2H-BaMnO3 (P63/mmc) was studied in PBE+U (remark: not the ground state), where its largest spin moment on one atom equals 3.007 μB. Measurements on BaMnO3 (P63/mmc) find an ordered moment of 1.31 μB (for Mn, 1.7 K, neutron powder diffraction).